optB88-vdW predicts that rorisite (CaFCl) in P4/nmm (-3% biaxial strain in the (001) plane) has a V/N of 16.7 A^3/atom. In experiments on unstrained CaFCl (P4/nmm), the volume is 17.23 Å³/atom (diffraction).
revPBE gives CsCl-type YCu a V/N of 21.1 A^3/atom.